{"formula": "double perovskite Ba2MgWO6", "case": "+1.6% biaxial strain in the (001) plane, other dimensions held", "xc": "optB88-vdW", "theoretical minimum direct band gap [eV]": 2.796}
{"formula": "Sc2 Si1 Zn1", "sg": "#123", "xc": "PW91+SOC", "theoretical band-gap energy [eV]": 0.00}
{"formula": "Ga1 Li1 S4 V1", "sg": "#74", "case": "+2% biaxial strain in the (100) plane", "xc": "DFT-PBEsol", "magnetic moment [μB/atom]": 0.14}
{"formula": "AlBN2", "sg": "Cm", "case": "+0.8% biaxial strain in the (100) plane", "xc": "DFT-PBEsol", "static dielectric constant κ": 9.8}
{"formula": "Ag3 Cd1 Ni1 Se4", "sg": "#215", "case": "spins alternating (001) planes", "xc": "DFT-PBEsol", "theoretical band-gap energy [eV]": 0.00}
{"formula": "Mo1 S3 Se1 W1", "sg": "#156", "xc": "PBE+D3(BJ)", "length of lattice vector a [Å]": 3.181, "c-axis lattice parameter [Å]": 12.27, "ρ_calc [g/cm3]": 7.025, "average nearest-neighbour interatomic distance [Å]": 2.425, "distance from sulfur to the closest atom in its first coordination shell [Å]": 2.397, "longest center-to-vertex distance in the S coordination polyhedron [Å]": 2.414}
{"formula": "Ga1 Te4 V1", "sg": "#10", "case": "-0.5% uniaxial strain along [001]", "xc": "PBE+D3(BJ)", "length of lattice vector a [Å]": 6.333, "unit-cell parameter b [Å]": 3.366, "c-axis lattice parameter [Å]": 7.235, "ρ_calc [g/cm3]": 6.835, "average nearest-neighbour interatomic distance [Å]": 2.714, "distance from vanadium to the closest atom in its first coordination shell [Å]": 2.675}
{"formula": "Al1 As1 In1 P1", "sg": "#156", "case": "+0.5% biaxial strain in the (0001) plane", "xc": "SevenNet-0+D3(BJ) (machine-learned potential)", "remark": "without LO-TO splitting", "top zone-centre optical mode [cm^-1]": 398}
{"formula": "WSSe", "sg": "P-6m2", "case": "-1.6% biaxial strain in the (0001) plane", "xc": "PBE+D3(BJ)", "remark": "without LO-TO splitting", "top zone-centre optical mode [cm^-1]": 436, "experimental value": "WSSe (P3m1): highest zone-centre phonon = 422 cm⁻¹ (film, 1 layer, 10 K, Raman)"}
{"formula": "Cu1 Mn1 N2 Rb1", "sg": "#115", "xc": "r2SCAN+rVV10", "electronic density of states near the Fermi level (within about 0.2 eV) [states/eV per atom]": 0.334, "spin polarisation of the electronic states near the Fermi level [%]": 99.99, "max. atomic spin moment m_s [μ_B]": 3.397}
{"formula": "Mg3Au", "sg": "P63/mmc", "xc": "PET-MAD-S 1.6 (machine-learned potential)", "average volume per atom [Å3/atom]": 19.0, "experimental value": "volume = 19.72 Å³/atom (diffraction)"}
{"formula": "Hf1 O8 Ti2 V1", "sg": "#65", "case": "+0.8% biaxial strain in the (010) plane", "xc": "DFT-PBE", "remark": "doubtful: the average over energy may be far from the value at the Fermi level itself, and can even change the other way", "electronic density of states near the Fermi level (within about 0.4 eV) [states/eV per atom]": 0.266, "spin polarisation of the electronic states near the Fermi level [%]": 94.73}
{"formula": "Ba1 Mo1 S4", "sg": "#88", "case": "-1% uniaxial strain along [001]", "xc": "TPSS", "harmonic average of the effective mass of holes over crystal directions [m_e]": 1.280}
{"formula": "Mo1 O6 W1", "sg": "#99", "case": "-0.8% uniaxial strain along [100]", "xc": "DFT-PBE", "lowest q = 0 optical phonon frequency ν_opt (minus sign if imaginary) [cm^-1]": -357.5}
{"formula": "Co3Fe", "sg": "C2/m", "xc": "DFT (LDA)", "magnetic moment [μB/atom]": 1.81}
{"formula": "Nb2 Pd3 Se8", "sg": "#55", "xc": "optB88-vdW", "remark": "doubtful", "harmonic average of the effective mass of holes over crystal directions [m_e]": 0.745}
{"formula": "Pb4 S1 Se3", "sg": "#139", "xc": "DFT-PBEsol", "average volume per atom [Å3/atom]": 27.8}
{"formula": "Ag2WO4", "sg": "Fd-3m", "xc": "DFT-PBEsol", "stiffness matrix element C44 [GPa]": 10.19}
{"formula": "O6 Si2 Sn1", "sg": "#21", "case": "+2% uniaxial strain along [010]", "xc": "DFT-PBEsol", "longest center-to-vertex distance in the O coordination polyhedron [Å]": 1.623, "mean transverse strain ε_trans [%]": -0.659}
{"formula": "Al1 Ga1 Lu2 O6", "sg": "#146", "xc": "DFT-PBE", "enthalpy of formation [eV per atom]": -2.91}
{"formula": "TiMo", "sg": "R-3m", "xc": "DFT-r2SCAN", "electronic density of states near the Fermi level (within about 0.2 eV) [states/eV per atom]": 1.151, "mean Fermi velocity ⟨v_F⟩ [10⁵ m/s]": 4.196, "E − E(Cmmm) [meV atom⁻¹]": 271.7}
{"formula": "Ag1 Cu3 O2", "sg": "#166", "xc": "LDA (VWN)", "theoretical minimum direct band gap [eV]": 0.787}
{"formula": "tetragonal WSi2", "case": "-1.5% biaxial strain in the (100) plane, other dimensions held", "xc": "WC", "electronic density of states near the Fermi level (within about 0.2 eV) [states/eV per atom]": 0.081}
{"formula": "Al1 N3 Sc1 Y1", "sg": "#8", "case": "+3% uniaxial strain along [010], other dimensions held", "xc": "DFT-r2SCAN", "harmonic average of the effective mass of holes over crystal directions [m_e]": 0.438, "E_strained − E_unstrained [meV atom⁻¹]": 11.75, "uniaxial tensile stress (negative in compression) [GPa]": 10.75}
{"formula": "La2 P2 Te1 Zn1", "sg": "#187", "xc": "DFT-PBE", "theoretical minimum direct band gap [eV]": 1.589}
{"formula": "Cd2 I1 P1", "sg": "#156", "case": "+2% uniaxial strain along [11-20]", "xc": "DFT-PBEsol", "mean transverse strain ε_trans [%]": -0.674}
{"formula": "fluorite CeO2", "case": "+1% biaxial strain in the (111) plane", "xc": "DFT-PBEsol", "length of lattice vector a [Å]": 5.414, "ρ_calc [g/cm3]": 7.205, "average nearest-neighbour interatomic distance [Å]": 2.315, "distance from cerium to the closest atom in its first coordination shell [Å]": 2.315, "longest center-to-vertex distance in the Ce coordination polyhedron [Å]": 2.354, "strain component in the direction normal to (111) [%]": -1.095, "experimental value": "unstrained CeO2 (Fm-3m): a = 5.409 Å (powder, minor phase in V-Ti-Cr-Fe alloy, XRD Rietveld refinement), density = 7.2 g/cm³ (theoretical (fully dense))"}
{"formula": "L12 ScPd3", "sg": "#221", "case": "on the lattice of LuPd3", "xc": "PET-MAD-S 1.6 (machine-learned potential)", "bulk elastic modulus [GPa]": 100}
{"formula": "MgZnO2", "sg": "P3m1", "xc": "rigid-ion Morse (force field)", "energy difference ΔE relative to Cmmm (form 1) [meV atom⁻¹]": -26.16}
{"formula": "C2 Nb1 Ta1", "sg": "#123", "xc": "DFT (LDA)", "electronic density of states near the Fermi level (within about 0.2 eV) [states/eV per atom]": 0.330, "mean Fermi velocity ⟨v_F⟩ [10⁵ m/s]": 8.590}
{"formula": "Fe1 Mn1 S1 Se1", "sg": "#160", "case": "+2.4% biaxial strain in the (10-10) plane", "xc": "HSEsol", "magnetic moment [μB/atom]": 1.25}
{"formula": "WC-type TaAs", "xc": "revTPSS", "average volume per atom [Å3/atom]": 17.1}